DFT results

Within HSE06, Ca2CdSeO6 (space group Fm-3m) is found to have a computed Eg of 2.65 eV.
Within PBEsol, ZrMoSi (space group I4/mmm) is found to have a DOS near EF (about ±0.2 eV) of 0.555 states/eV per atom, an arithmetic mean of the Voigt and Reuss shear moduli of 49.99 GPa, a Hill Young's modulus EH of 137.1 GPa, an energy relative to the Pnma phase of 81.00 meV/atom and an isotropic Poisson ratio (VRH) of 0.372.
Within HSE06, SrBiFeNbO₆ (space group R3) (-1.5% biaxial strain parallel to (0001)) is found to have a net magnetic moment μ of 0.40 μB/atom.
Within PET-OMat-S (machine-learned potential), CrCo₅ (space group P6̄2m) is found to have a B0 of 143 GPa.
Within r2SCAN, CaK2I4 (space group C2/m) is found to have an arithmetic mean of the Voigt and Reuss shear moduli of 7.26 GPa, a Hill Young's modulus EH of 18.19 GPa, an isotropic Poisson ratio (VRH) of 0.253, a vL (polycrystal) of 2.508 km/s and a polycrystalline transverse sound velocity of 1.442 km/s.
Rb₂SBr₄ (space group I4/mmm) ([100]–[001] shear strain: +4.5%) was studied in PBEsol0, where its computed Eg equals 3.80 eV.
orthorhombic magnesium silicon nitride (at a pressure of 4 GPa) was studied in HSE06, where its longest Mg–neighbour distance in the first coordination sphere equals 2.101 Å and its (V − V0)/V0 equals -2.003 %.
Within vdW-DF-C09, γ-MgH2 (space group Pbcn) is found to have a B0 of 48 GPa. Experimentally, it has a bulk modulus of 44 GPa (295 K).
PuCo₂ (space group Fd3̄m) was studied in r2SCAN (remark: doubtful: the cell isn't fully relaxed), where its average volume per atom equals 14.6 Å^3/atom. In the lab, PuCo2 (Fd-3m) shows a volume of 14.55 Å³/atom (diffraction).
Within PBEsol, Mn₄RuGe (space group Cmmm) (remark: doubtful) is found to have an average volume per atom of 11.9 Å^3/atom.
n = 3 Ruddlesden–Popper Sr₄Ti₃O₁₀ (at a pressure of 9 GPa) was studied in rMS-RPBEl, where its computed direct gap Eg,dir equals 2.574 eV.
Within PET-OMAD-S (machine-learned potential), Ba3GeO (space group Pnma) (+1.2% shear strain between [001] and [100]) is found to have a strain energy Es of 0.341 meV/atom and a shearing stress (τ) of 0.303 GPa.
NbRe₂S₄Se₂ (space group P3m1) was studied in rev-vdW-DF2, where its ΔHf equals -0.53 eV/atom.
Within r2SCAN, LaRhH₆ (space group R3̄m) is found to have an average volume per atom of 9.3 Å^3/atom.
Within PBEsol, cupric selenide (CuSe) (space group C2/m) is found to have a ΔHf of -0.08 eV/atom. Measurements on CuSe (P63/mmc) find a formation enthalpy of -39.6 kJ/mol (at 298 K, by calorimetry).
Pb2Hg2SeTe3 (space group Pmm2) was studied in PET-MAD-S 1.6 (machine-learned potential), where its wavenumber of the lowest-lying optical phonon at the Brillouin zone centre (negative if imaginary) equals 14.01 1/cm.